We ran HSE on monoclinic FeCo<sub>4</sub>Ni<sub>8</sub> (C2/m) and found that its magnetic moment per atom is 1.31 μB/atom.
When tetragonal Co<sub>4</sub>Fe<sub>2</sub>PtNi<sub>3</sub> (P4mm) is calculated with GGA-PBEsol, the magnetic moment per atom is 1.43 μB/atom.
When monoclinic MnAu<sub>8</sub>Cu<sub>2</sub> (C2/m) is calculated with WC, the magnetic moment per atom is 0.38 μB/atom.
We ran BLYP+D3(BJ) on CuSiO3 (R3c) and found that its magnetic moment per atom is 0.20 μB/atom.
We ran GGA-PBEsol on tetragonal U<sub>2</sub>PdC<sub>2</sub> (I4/mmm) and found that its magnetic moment per atom is 0.50 μB/atom.
When Li2CoCrO4 (C2/m) (+1.5% uniaxial strain along [001]) is calculated with HSE, the magnetic moment per atom is 0.00 μB/atom.
We ran r²SCAN on cubic Mn<sub>3</sub>Si (Pm-3n) and found that its magnetic moment per atom is 1.25 μB/atom.
When trigonal Mn<sub>5</sub>S<sub>6</sub> (P-31c) is calculated with r²SCAN (remark: not the ground state), the magnetic moment per atom is 2.09 μB/atom.
We ran MS0 on Gd2NBi (P4/nmm) and found that its magnetic moment per atom is 3.50 μB/atom.
When L12 VPd<sub>3</sub> (up-up-down-down antiferromagnetic order) is calculated with WC, the magnetic moment per atom is 0.00 μB/atom.
When Co5CuAl4 (P4/mmm) is calculated with DFT-LDA, the magnetic moment per atom is 0.07 μB/atom.
When orthorhombic VSi<sub>2</sub>C<sub>3</sub> (Cmc2<sub>1</sub>) is calculated with HSE, the magnetic moment per atom is 0.17 μB/atom.
When tetragonal NpNi<sub>2</sub>Ge<sub>2</sub> (P4/mmm) (+0.5% axial strain in the [001] direction) is calculated with PBEsol+SOC, the magnetic moment per atom is 0.00 μB/atom.
We ran r²SCAN on cubic Ni<sub>7</sub>Al (Fm-3m) and found that its magnetic moment per atom is 0.48 μB/atom.
We ran GGA-PBEsol on rhombohedral TiNb<sub>2</sub>MoO<sub>6</sub> (R3) and found that its magnetic moment per atom is 0.20 μB/atom.
We ran r²SCAN on orthorhombic MgNiGaO<sub>4</sub> (Imma) (+1% biaxial strain parallel to (100), zero out-of-plane strain) and found that its magnetic moment per atom is 0.14 μB/atom.
We ran HSE on monoclinic Nb<sub>3</sub>VAs<sub>4</sub>Te<sub>4</sub> (C2) (pressurized to 2 GPa) and found that its magnetic moment per atom is 0.19 μB/atom.
When monoclinic MoPt<sub>2</sub>Se<sub>4</sub>Te<sub>2</sub> (Cm) is calculated with rev-vdW-DF2, the magnetic moment per atom is 0.07 μB/atom.
We ran r²SCAN on Co7Al2 (P-3m1) (spins ferromagnetic) and found that its magnetic moment per atom is 1.26 μB/atom.
When rhombohedral Tl<sub>4</sub>MnSnF<sub>12</sub> (R-3m) (pressurized to 6 GPa) is calculated with PBEsol+U, the magnetic moment per atom is 0.17 μB/atom.
We ran DFT-LDA on monoclinic Cr<sub>2</sub>CdC (Cm) (120° spiral magnetic order) (remark: doubtful) and found that its magnetic moment per atom is 0.00 μB/atom.
We ran HSE on orthorhombic TaWCo<sub>3</sub>Al<sub>3</sub> (Pmm2) and found that its magnetic moment per atom is 0.56 μB/atom.
We ran rVV10 on monoclinic C<sub>2</sub>CuN<sub>2</sub>Se<sub>2</sub> (C2/m) and found that its magnetic moment per atom is 0.06 μB/atom.
We ran optB86b-vdW on cubic PdFe (Pm-3m) (with the lattice vectors of CoFe) and found that its magnetic moment per atom is 1.58 μB/atom. In the lab, unstrained PdFe (disordered fcc, Fm-3m) shows a saturation moment per atom of 1.5 μB (298 K, atomically disordered).
When trigonal Fe<sub>7</sub>Al<sub>2</sub> (P-3m1) is calculated with WC, the magnetic moment per atom is 1.52 μB/atom.
When CsCl-type CoSi (Pm-3m) (antiferromagnetic order between adjacent (111) planes) is calculated with MN15-L, the magnetic moment per atom is 0.00 μB/atom.
When cubic Ni<sub>8</sub>N (Fm-3m) is calculated with DFT-LDA, the magnetic moment per atom is 0.23 μB/atom.
When cubic MnTe<sub>2</sub> (Fd-3m) is calculated with LDA (VWN), the magnetic moment per atom is 0.97 μB/atom.
When cubic HfCo<sub>2</sub>Ga (Pm-3m) is calculated with r²SCAN, the magnetic moment per atom is 0.33 μB/atom. In experiments on HfCo2Ga (Fm-3m), the saturation moment per atom is 0.15 μB.
When Co7Ge (Fm-3m) is calculated with GGA-PBEsol, the magnetic moment per atom is 1.23 μB/atom.
We ran BEEF-vdW on hexagonal Rb₂UF₆ (rubidium uranium fluoride) (P6̄2m, #189) and found that its magnetic moment per atom is 0.22 μB/atom.
We ran GGA-PBEsol on FeMg6Ge2 (P-62m) and found that its magnetic moment per atom is 0.16 μB/atom.